## NiC2O4 (P21/c)
Boltzmann equation in r2SCAN+U results
remark: without scattering by spins
κ_lat anisotropy ratio (max/min) at 300 K from BTE calculations using r2SCAN with a Hubbard U correction: 2.59
κ_lat along the lowest-conductivity axis (T = 300 K, BTE, r²SCAN+U): 5.07 W/m-K
average lattice thermal conductivity at 300 K (r2SCAN+U): 8.10 W/m-K

## Mg2BaSe3 (Immm, orthorhombic)
r2SCAN+rVV10 results
net magnetic moment μ: 0.00 Bohr magnetons per atom

## SnGa2Te (I-42d, tetragonal)
perturbation theory (r2SCAN) results
ε∞ (AMSET input): 16.2

## Co21Mn2B6 (Fm-3m, cubic)
DFT-r2SCAN results
net magnetic moment μ: 1.25 Bohr magnetons per atom

## Ir6Sc2B (Fm-3m, cubic)
DFT-PBEsol results
shear modulus G: 144 GPa
Young modulus: 368 GPa

## Nb3GaSi (Cmmm)
DFT-r2SCAN results
density: 7.67 g/cm^3
signed distance to the hull of all other phases (positive above): 2 meV per atom
cohesive energy of the solid: 5.97 eV/atom
D(EF): 0.35 per eV per atom

## Y4SbTe3 (R-3m, rhombohedral)
Meep, on r2SCAN results
365 nm extinction ratio as a wire-grid polarizer: 14.2 dB
wire grid polarizer transmission (365 nm): 72 %

## VZn2BiO6 (P-1, triclinic), temperature: 600, bands: hse06, doping: 19
Boltzmann transport at a constant relaxation time (r2SCAN's bands fitted to HSE06's, with spin-orbit coupling) results
n-type Seebeck coefficient S (10¹⁹ cm⁻³, 600 K, CRTA): -585 uV/K
conductivity effective mass m*c for 10¹⁹ cm⁻³ n-type doping at 600 K: 5.37 m_e
Fermi surface complexity factor at an electron concentration of 10¹⁹ cm⁻³ and 600 K: 0.8
peak thermoelectric power factor (PF) for electrons at 600 K with a constant relaxation time of 10 fs: 17.4 μW/(cm K²)
peak thermoelectric power factor (PF) for electrons along the most favorable axis at 600 K with a constant relaxation time of 10 fs: 34.9 μW/(cm K²)
n-type power factor anisotropy at 600 K (best-axis peak over worst-axis value at the same doping): 4.4

## RaCaDy4O8 (Pmc21)
PBE0 results
density: 8.23 g/cm^3
signed distance to the hull of all other phases (positive above): 56 meV per atom

## yttrium oxyorthogermanate (C2/c, monoclinic)
DFT-HSE06 results
largest eigenvalue of the κl tensor at 300 K (HSE06 + BTE): 3.46 W/m-K

## Mn3Ca8N8 (C2/m, monoclinic)
DFT-r2SCAN results
shear modulus G: 46 GPa
Young modulus: 116 GPa

## lithium niobate-type magnesium metagermanate
DFT-r2SCAN results
formation energy: -2.27 eV/atom
experiment: MgGeO3 (phase not stated): formation enthalpy -1208.3 kJ/mol (298 K)

## cadmium diarsenide (I4122, tetragonal)
DFT-HSE06 results
theoretical E_gap: 0.92 eV
experiment: band gap 1.0 eV (tetragonal)

## Mg8Dy3 (R-3m, rhombohedral)
Meep, on r2SCAN+rVV10 results
365 nm extinction ratio as a wire-grid polarizer: 24.4 dB
wire grid polarizer transmission (365 nm): 68 %

## Rb2NiF6 (Fm-3m)
DFT-r2SCAN results
net magnetic moment μ: 0.00 Bohr magnetons per atom

## wurtzite-derived WZn3N4
DD-r2SCANH with spin-orbit coupling results
theoretical E_gap: 4.16 eV
experiment: band gap 4.0 eV (powder, diffuse reflectance)

## strontium yttrium tantalate (P21/c, monoclinic)
ensemble Monte Carlo (on r2SCAN's valleys corrected by HSE06) results
maximum of the electron velocity–field curve: 1.01 10⁷ cm/s
electric field to reach 90% of the maximum electron drift velocity: 880 kV/cm
Monte Carlo electron mobility along the field: 40 cm²/Vs
mean electron energy ⟨E⟩ (F = 300 kV/cm): 0.063 eV
electron v_avg from x = 0 to 50 nm under an applied field of 300 kV/cm: 0.632 10⁷ cm/s
electron drift velocity at 300 kV/cm: 0.64 10⁷ cm/s

## VTi2O5 (C2/c, monoclinic)
DFT-r2SCAN results
mean free path above which phonons carry half of the heat at 300 K (Boltzmann transport, r²SCAN): 57.5 nm
four-phonon (4ph) share of scattering among the phonons responsible for heat transport at 300 K from the Peierls–Boltzmann equation in r2SCAN: 4.5 %

## Y4AsS3 (I4/mmm, tetragonal)
phonons alone in r2SCAN, at 300 K results
electron MFP at 300 K (r²SCAN, incl. SOC correction if any): 6.3 nm
phonon contribution to the electrical resistivity at 300 K at the r2SCAN level, with any spin-orbit coupling (SOC) correction included: 21.51 μΩ·cm

## zirconium monoboride (R-3m, rhombohedral), temperature: 300
self-consistent phonons (a learned potential corrected by r2SCAN+D4, on DFT's structure as the potential relaxed it when warm) results
lowest static mode wavenumber in the superlattice at 300 K from SCPH using an r2SCAN-corrected machine-learned force field: 45 1/cm
lowest cell-doubling ω_static (SCPH, 300 K, r2SCAN-corrected MLP): 45 1/cm
static ω(Γ) of the lowest optical branch at T = 300 K (SCPH, ML potential corrected to r2SCAN): 173 1/cm
degree of anharmonicity at 300 K with zero-point vibrations included (SCPH, ML potential corrected to r2SCAN): 0.15
equilibrium volume at 300 K (SCPH, r2SCAN-corrected MLIP): 13.94 Å^3/atom
vibrational contribution to the free energy at 300 K by SCPH with an interatomic potential corrected to the r2SCAN level: 49.6 meV per atom

## DySCl (P21/c, monoclinic)
r2SCAN+rVV10 results
volume: 24.1 Å^3/atom

## HoCo2Ge2 (I4/mmm)
DFT-PBEsol results
volume: 15.1 Å^3/atom

## stannic oxide (P3121, trigonal)
DFT-r2SCAN results
net magnetic moment μ: 0.00 Bohr magnetons per atom

## WSr3N3 (P63/m, hexagonal)
DFT-r2SCAN results
volume: 20.8 Å^3/atom

## LiTaO3 (R-3c)
B3LYP results
optical permittivity ε_opt: 4.59
lowest zone-center optical phonon frequency: -151 1/cm
highest zone-centre vibrational frequency including the LO shift: 908 1/cm
experiment: LiTaO3 (R3c): electronic permittivity 4.527 (single crystal, along c, 300 K, polarized infrared reflectivity)

## AlCu2BS4 (I-4, tetragonal)
r2SCAN+rVV10 results
a-axis lattice thermal conductivity at 300 K (r2SCAN, phonon BTE): 7.31 W/m-K
lattice thermal conductivity along the b axis at 300 K (BTE, r2SCAN): 7.31 W/m-K
lattice thermal conductivity along [001] at 300 K obtained by solving the BTE with r2SCAN force constants: 8.37 W/m-K
mean free path above which phonons carry half of the heat at 300 K (Boltzmann transport, r²SCAN): 178.1 nm
isotopically pure average lattice thermal conductivity at 300 K (r2SCAN, BTE): 7.73 W/m-K
four-phonon (4ph) share of scattering among the phonons responsible for heat transport at 300 K from the Peierls–Boltzmann equation in r2SCAN: 9.3 %

## PdNi2Zr2 (Immm, orthorhombic)
DFT-r2SCAN results
formation energy: -0.49 eV/atom

## Na2Cs3Cl5 (Immm, orthorhombic)
DFT-HSE06 results
theoretical lowest direct bandgap: 6.04 eV
density: 3.16 g/cm^3
signed distance to the hull of all other phases (positive above): 29 meV per atom

## GaCo6Fe5 (Immm, orthorhombic)
DFT-r2SCAN results
volume: 11.5 Å^3/atom

## YSi2 (Cmmm)
DFT-r2SCAN results
formation energy: -0.56 eV/atom

## Y2Ag3 (I4/mmm), (112) surface
DFT-r2SCAN results
γ_surf: 1.15 J m-2

## Cs5Te3 (I4/m, tetragonal)
r2SCAN, without spin-orbit coupling, averaged at 300 K, over all directions results
direction-averaged hole mass: 6.478 m_e